ordered Ge0.5Si0.5O2 (Cmmm, no. 65), strained +1.5% in shear between [001] and [010] by GGA-PBE → lowest Γ-point phonon frequency excluding acoustic modes (imaginary reported as negative) 184.9 cm^-1, average ε∞ 3.942, orientationally averaged refractive index in the long-wavelength limit 1.986
GaSb (P4/mmm, no. 123), lattice parameters set to AlSb values by GGA-PBEsol → lowest Γ-point phonon frequency excluding acoustic modes (imaginary reported as negative) 86.76 cm^-1
Ni3RuSi8 (P4/mmm, no. 123) by MACE-MPA-0 (machine-learned potential) → lowest Γ-point phonon frequency excluding acoustic modes (imaginary reported as negative) 84.78 cm^-1
TiLa2ZnO6 (R-3, no. 148) by GGA-PBE → lowest Γ-point phonon frequency excluding acoustic modes (imaginary reported as negative) -41.67 cm^-1, average ε∞ 5.592, orientationally averaged refractive index in the long-wavelength limit 2.365, birefringence Δn (ne − no) -0.087
Ga2PtLi (Fm-3m, no. 225) by GGA-PBEsol → lowest Γ-point phonon frequency excluding acoustic modes (imaginary reported as negative) 136.6 cm^-1
Al4GaIn2P7 (Imm2, no. 44) by MACE-MPA-0 (machine-learned potential) → lowest Γ-point phonon frequency excluding acoustic modes (imaginary reported as negative) 58.21 cm^-1
Mg3Sb2P4 (P-43m) by GGA-PBEsol → lowest Γ-point phonon frequency excluding acoustic modes (imaginary reported as negative) 92.10 cm^-1
MgSnN2 (P3m1) by r²SCAN+rVV10 → lowest Γ-point phonon frequency excluding acoustic modes (imaginary reported as negative) 133.8 cm^-1
TiAl2SrO6 (P4/mmm, no. 123) by rigid-ion Morse (force field) → lowest Γ-point phonon frequency excluding acoustic modes (imaginary reported as negative) -244.5 cm^-1
Al2LuYO6 (I-42m, no. 121), at p = 20 GPa by PET-OMat-S (machine-learned potential) → lowest Γ-point phonon frequency excluding acoustic modes (imaginary reported as negative) -185.4 cm^-1
Ag2LiNaTe2 (P-3m1, no. 164) by PET-OMat-S (machine-learned potential) → lowest Γ-point phonon frequency excluding acoustic modes (imaginary reported as negative) 26.94 cm^-1
α-PbF2 (Pnma) by GGA-PBEsol → lowest Γ-point phonon frequency excluding acoustic modes (imaginary reported as negative) 22.87 cm^-1, average ε∞ 3.719, orientationally averaged refractive index in the long-wavelength limit 1.929; vs measured: refractive index 1.847 (9-coordinated Pb, at 589 nm, mean over crystal directions if anisotropic); PbF2 (phase not stated): electronic permittivity 3.08
CrTaO4 (Cmmm), -3% biaxial strain in the (001) plane, other dimensions held by MACE-MPA-0 (machine-learned potential) → lowest Γ-point phonon frequency excluding acoustic modes (imaginary reported as negative) 60.75 cm^-1
B2 ScRu (Pm-3m), -2.4% uniaxial strain along [001] by GGA-PBE → lowest Γ-point phonon frequency excluding acoustic modes (imaginary reported as negative) 210.9 cm^-1
TiCdSb2 (P3m1, no. 156) by MACE-MPA-0 (machine-learned potential) (remark: doubtful: it relaxed to a cell whose proportions differ from the given one's by over 8%) → lowest Γ-point phonon frequency excluding acoustic modes (imaginary reported as negative) 36.88 cm^-1
HfFeBaO4 (I4mm, no. 107) by PET-OMat-S (machine-learned potential) → lowest Γ-point phonon frequency excluding acoustic modes (imaginary reported as negative) -92.11 cm^-1
ScInN2 (P4/mmm), +2.4% uniaxial strain along [110] by PET-OMat-S (machine-learned potential) → lowest Γ-point phonon frequency excluding acoustic modes (imaginary reported as negative) 59.93 cm^-1
ordered Hf0.5Ti0.5N (Pmmn, no. 59) by PET-MAD-S 1.6 (machine-learned potential) → lowest Γ-point phonon frequency excluding acoustic modes (imaginary reported as negative) 111.3 cm^-1
HgTe (P3221, no. 154), (0001)-plane biaxial strain: +2.25%, cell clamped out of plane by r²SCAN → lowest Γ-point phonon frequency excluding acoustic modes (imaginary reported as negative) 22.23 cm^-1
ordered Sn0.125Si0.875 (P-43m, no. 215), -0.5% biaxial strain parallel to (001) by GGA-PBE → lowest Γ-point phonon frequency excluding acoustic modes (imaginary reported as negative) 95.56 cm^-1
ordered In0.5Ga0.5N (P3m1, no. 156) by GGA-PBEsol → lowest Γ-point phonon frequency excluding acoustic modes (imaginary reported as negative) 104.3 cm^-1
Zn3S2Se (Imm2, no. 44), -1% biaxial strain parallel to (010) by GGA-PBEsol → lowest Γ-point phonon frequency excluding acoustic modes (imaginary reported as negative) 74.95 cm^-1, average ε∞ 6.484, orientationally averaged refractive index in the long-wavelength limit 2.546
Au2Th (P6/mmm, no. 191), at p = 3 GPa by r²SCAN → lowest Γ-point phonon frequency excluding acoustic modes (imaginary reported as negative) 66.28 cm^-1
ordered Ga0.5In1.5O3 (R3, no. 146) by GGA-PBEsol → lowest Γ-point phonon frequency excluding acoustic modes (imaginary reported as negative) 126.4 cm^-1, average ε∞ 4.964, orientationally averaged refractive index in the long-wavelength limit 2.228
AlInCu2Se4 (P-3m1, no. 164) by GGA-PBE → lowest Γ-point phonon frequency excluding acoustic modes (imaginary reported as negative) 11.14 cm^-1
MgZnO2 (Pmn21), +1.6% biaxial strain in the (001) plane, other dimensions held by GGA-PBE → lowest Γ-point phonon frequency excluding acoustic modes (imaginary reported as negative) 113.8 cm^-1, average ε∞ 3.781, orientationally averaged refractive index in the long-wavelength limit 1.944
L10 PdPt (P4/mmm, no. 123), -0.75% biaxial strain parallel to (001) by EAM (force field) → lowest Γ-point phonon frequency excluding acoustic modes (imaginary reported as negative) 122.0 cm^-1
ZnHgSSe (R3m, no. 160), +1% biaxial strain parallel to (0001) by Stillinger-Weber (force field) → lowest Γ-point phonon frequency excluding acoustic modes (imaginary reported as negative) 74.93 cm^-1
Ni8SiGe7 (Pm) by SevenNet-0 (machine-learned potential) → lowest Γ-point phonon frequency excluding acoustic modes (imaginary reported as negative) 52.52 cm^-1
ordered In0.8Al0.2N (R-3m, no. 166) by SevenNet-l3i5 (machine-learned potential) → lowest Γ-point phonon frequency excluding acoustic modes (imaginary reported as negative) 68.87 cm^-1
SnS2 (I-42d) by LDA → lowest Γ-point phonon frequency excluding acoustic modes (imaginary reported as negative) 58.62 cm^-1, average ε∞ 7.044; vs measured: SnS2 (P-3m1): electronic permittivity 7.6 (in the basal plane)
ordered W0.5Mo0.5 (Cmmm, no. 65), +2% biaxial strain parallel to (100) by GGA-PBE → lowest Γ-point phonon frequency excluding acoustic modes (imaginary reported as negative) 130.8 cm^-1